Simulation summary

PBEsol run on C2 Ge1 Si1 (R3m), +1% biaxial strain in the (11-20) plane, other dimensions held finished: average distance from each atom to its closest neighbor = 1.917 Å, minimum first-shell coordination distance d_min of Ge = 1.957 Å, longest center-to-vertex distance in the Ge coordination polyhedron = 2.007 Å
r2SCAN+rVV10 run on CuSnO2 (P4mm) (remark: doubtful) finished: DOS within ~0.2 eV of E_F = 0.243 states/eV per atom
MS2 run on rock-salt KCl (Fm-3m), -3.6% biaxial strain in the (001) plane finished: theoretical minimum direct band gap = 5.866 eV [lab value: unstrained KCl (Fm-3m): band gap 8.7 eV]
PET-MAD-S 1.6 (machine-learned potential) run on As2 Ba1 Hg1 Sr1 (P3m1), +4.5% uniaxial strain along [1-100] finished: total energy per atom referenced to zero strain = 8.398 meV/atom, longitudinal stress in uniaxial tension (+) or compression (−) = 1.898 GPa
HSE06@PBE run on Mo4 S7 Se1 (P3m1), at 3 GPa finished: theoretical minimum direct band gap = 2.001 eV
LAK run on C5 Ge3 Pb1 Si7 (Pm) finished: DOS within ~0.4 eV of E_F = 0.177 states/eV per atom
PBE+D3(BJ) run on In2 Sb2 Se3 Te3 (Cm), on the lattice of Bi2Sb2Se3Te3 finished: average distance from each atom to its closest neighbor = 2.913 Å, mean bond length between the In site and its 6 nearest neighbours = 2.895 Å
PET-OMat-S+D3(BJ) (machine-learned potential) run on LiInTe2 (R3m), +2% biaxial strain in the (0001) plane finished: total energy per atom referenced to zero strain = 4.518 meV/atom, mean in-plane stress σ_∥ (positive = tensile) = 1.135 GPa